DFT results

PBEsol run on HfIr5Sn4 [P4/mmm] finished: volume = 17.0 Å³ per atom
MACE-MPA-0 (machine-learned potential) run on In2O7Si2 [C2/m], -4.5% (010) biaxial strain finished: volume = 11.9 Å³ per atom [measured: unstrained In2O7Si2 (C2/m): volume 11.89 Å³/atom (300 K, diffraction)]
LDA run on CCuNSe [P63mc] finished: volume = 18.3 Å³ per atom
Tersoff (force field) run on C3Si [Pmma], +3% biaxial strain in the (001) plane (remark: doubtful: it relaxed to a cell whose proportions differ from the given one's by over 8%) finished: volume = 9.1 Å³ per atom
PBEsol run on C2FeP2Ru3Sc2 [Cm], +1.6% (100) biaxial strain finished: volume = 13.2 Å³ per atom
r2SCAN run on Co5Mn2Si [Pbam] (remark: doubtful: the cells may differ in a second way, such as a distortion that only some of them made, so their differences needn't come from the stated change) finished: volume = 11.3 Å³ per atom
r2SCAN run on Ba4Fe [Pm-3m] finished: volume = 55.7 Å³ per atom
EAM (force field) run on Co3W [P-6m2] finished: volume = 12.9 Å³ per atom [measured: Co3W (P63/mmc): volume 11.69 Å³/atom (diffraction)]